Computed values

Fe2MnPd (Cmmm) by PET-OMat-S (machine-learned potential) (remark: not the ground state) => bulk modulus B 106 GPa
hexagonal VIrPd (P6₃/mmc, No. 194) by mBEEF => theoretical bandgap energy 0.0 eV
rhombohedral Ga₃AlAs₃Sb (R3m, No. 160), [0001]–[11̄00] shear strain: +3.6% by DFT-r2SCAN (remark: without LO-TO splitting) => ω_max(Γ) 343 cm⁻¹
tetragonal In₂AlP₂As (I4̄m2, No. 119), +0.8% (001) biaxial strain by DFT-PBEsol => strain-induced change in total energy 0.883 meV/atom, average in-plane normal stress (+ tensile, − compressive) 0.731 GPa
cubic LiBeSb (F4̄3m, No. 216) by DFT-r2SCAN => ΔEf -0.2 eV per atom
trigonal PdAuNiSn (P3m1, No. 156) by MACE-MPA-0 (machine-learned potential) => Hill shear modulus 15.56 GPa, aggregate Young's modulus Y (VRH) 44.13 GPa, elastic modulus C11 104.3 GPa, elastic modulus C12 87.27 GPa, elastic modulus C13 66.22 GPa, elastic modulus C33 167.5 GPa
trigonal CsSrTlCl₆ (P312, No. 149) by DFT-r2SCAN => unit-cell parameter a 7.238 Å, lattice constant c 7.562 Å, calculated density 3.086 g/cm3, mean nearest-neighbour (NN) spacing 2.748 Å
orthorhombic BaAsF (Cmcm, No. 63), +1% (001) biaxial strain by PET-MAD-S 1.6 (machine-learned potential) => lowest q = 0 optical phonon frequency ν_opt (minus sign if imaginary) 66.19 cm⁻¹
hexagonal TiGe₂ (P6₂22, No. 180) by DFT-HSE06 => atomic volume 16 A^3/atom [observed: TiGe2 (Fddd): volume = 15.97 Å³/atom (diffraction)]
hexagonal AgCuGa₂O₄ (P6̄m2, No. 187), -3.6% (0001) biaxial strain by LDA+U => lowest q = 0 optical phonon frequency ν_opt (minus sign if imaginary) 39.74 cm⁻¹
tetragonal BaMg₂AgGe (I4mm, No. 107) by DFT-r2SCAN => unit-cell parameter a 4.591 Å, lattice constant c 12.14 Å, calculated density 4.756 g/cm3, mean nearest-neighbour (NN) spacing 2.915 Å
orthorhombic KNaCd₂BiAs (Imm2, No. 44) by HISS+SOC => atomic volume 29 A^3/atom